crystal & symmetry & theory & remark & result & experiment \\
\hline
NiTi4Si4 & Pnma, orthorhombic & DFT-r2SCAN & - & mean net atomic charge of Ti from Bader analysis 1.25 e; mean net atomic charge of Ni from Bader analysis -0.77 e; mean net atomic charge of Si from Bader analysis -1.06 e & - \\
Cu9O20P4H2 & P-1, triclinic & r2SCAN+U & - & formation energy per atom -1.6 eV per atom & - \\
Au6Ba2Ge & P-3m1, trigonal & DFT-r2SCAN & - & imaginary dielectric function ε_2 (interband only) at 3 eV 8.5; imaginary dielectric function ε_2 (interband only) at 5 eV 6.0 & - \\
CuScS2 & C2/m & DFT-r2SCAN & - & mean net atomic charge of Cu from Bader analysis 0.54 e; mean net atomic charge of Sc from Bader analysis 1.83 e; mean net atomic charge of S from Bader analysis -1.19 e & - \\
VInMgCl6 & C2, monoclinic & r2SCAN+U+rVV10 & - & formation energy per atom -1.6 eV per atom & - \\
C4H26B14N4O26 & P-1 & DFT-r2SCAN & - & r2SCAN-calculated gap in the absence of spin-orbit effects 6.44 eV & - \\
CoFeO(PO4) & Pnma & r2SCAN+U & - & m_h* (∥ b) 4.1 m_e; effective mass of holes in the a direction 12 m_e; hole mass parallel to the c-axis 16 m_e & - \\
SnAlPd14 & P4/mmm, tetragonal & DFT-r2SCAN & - & real permittivity ε′ at 633 nm -12; imaginary part of the dielectric constant at a wavelength of 633 nm 19 & - \\
ZrF4 & I4_1/amd, tetragonal & DFT-r2SCAN & - & average volume per atom 12 Å³/atom & ZrF4 (P42/m): volume 12.04 Å³/atom (293 K, diffraction) \\
Rh5Mg2P3 & Cmc2_1, orthorhombic & DFT-r2SCAN & - & nearest-neighbour Rh–P distance 2.24 Å; nearest-neighbour Mg–P distance 2.53 Å; nearest-neighbour Mg–Rh distance 2.72 Å & - \\
UCe2LaO8 & Pmmm, orthorhombic & r2SCAN+U & - & maximum spin moment within an atomic sphere 0.88 μB & - \\
Ti3WC4 & R-3m & DFT-r2SCAN & - & volume-normalized absorption cross section of a small nanosphere in water (400–700 nm) 10 μm²/μm³; volume-normalized absorption cross section of a small nanosphere in water (700–1350 nm) 7.9 μm²/μm³ & - \\
Ga3IrHf4 & Pmm2, orthorhombic & DFT-r2SCAN & - & imaginary dielectric function ε_2 (interband only) at 3 eV 12; imaginary dielectric function ε_2 (interband only) at 5 eV 10 & - \\
Co2Pt7 & Fmmm & DFT-r2SCAN & - & formation energy per atom -0.1 eV per atom & - \\
Y3AsSe2 & Immm, orthorhombic & DFT-r2SCAN & - & mean net atomic charge of Y from Bader analysis 1.74 e; mean net atomic charge of As from Bader analysis -2.04 e; mean net atomic charge of Se from Bader analysis -1.59 e & - \\
Sr4IrIn & C2/c & DFT-r2SCAN & - & mean net atomic charge of Sr from Bader analysis 1.14 e; mean net atomic charge of Ir from Bader analysis -2.05 e; mean net atomic charge of In from Bader analysis -2.52 e & - \\
Ni6CrSb & P4/mmm, tetragonal & DFT-r2SCAN & metallic, and in good metals electrons carry most of the heat & B/G ratio 2.23; longitudinal elastic wave velocity (v_l) 5.78 km/s; speed of sound (transverse waves) 3.06 km/s; mean acoustic wave velocity 3.42 km/s; Debye characteristic temperature 448 K; κ_L,min 1.3 W/m·K & - \\
Ac2PH2I & P-3m1 & DFT-r2SCAN & - & principal EFG component V_zz at the Ac site 25.4 ×10²¹ V/m²; asymmetry parameter η of the Ac EFG tensor 0.00; principal EFG component V_zz at the P site -0.036 ×10²¹ V/m²; asymmetry parameter η of the P EFG tensor 0.00; principal EFG component V_zz at the H site -0.31 ×10²¹ V/m²; asymmetry parameter η of the H EFG tensor 0.00 & - \\
CuCeRb2Cl8 & P-1, triclinic & r2SCAN+U+rVV10 & - & magnitude of C_Q(Cu) 64.8 MHz; highest ν_NQR(Cu) 32.4 MHz & - \\
SnGaPt2 & P2_1/m, monoclinic & DFT-r2SCAN & - & second-order elastic constant C46 -4.8 GPa & - \\
BaTe2 & I4/mcm & r2SCAN+rVV10 & - & B/G ratio 1.85; longitudinal elastic wave velocity (v_l) 3.19 km/s; speed of sound (transverse waves) 1.79 km/s; mean acoustic wave velocity 1.99 km/s; Debye characteristic temperature 176 K; κ_L,min 0.33 W/m·K & - \\
LiCrW2O8 & C2/c & r2SCAN+U & - & nearest-neighbour W–O distance 1.79 Å; nearest-neighbour Cr–O distance 1.96 Å; nearest-neighbour Li–O distance 2.06 Å & - \\
KH2SI & Pmma, orthorhombic & r2SCAN+rVV10 & - & magnitude of C_Q(H) 0.136 MHz; highest ν_NQR(H) 0.107 MHz; principal EFG component V_zz at the S site -20.3 ×10²¹ V/m²; asymmetry parameter η of the S EFG tensor 0.67; magnitude of C_Q(S) 34.0 MHz; highest ν_NQR(S) 18.2 MHz & - \\
C13H11ClN2OPt & P-1, triclinic & r2SCAN+rVV10 & - & electron effective mass for density of states calculations 4.0 m_e; N_C (300 K) 2e+20 per cm³; energy of the next conduction band above the lowest one 0.37 eV; effective mass of a hole (m*_h) 8.9 m_e; m*_DOS,h 7.4 m_e; 300 K effective density of valence-band states N_V 5e+20 per cm³ & - \\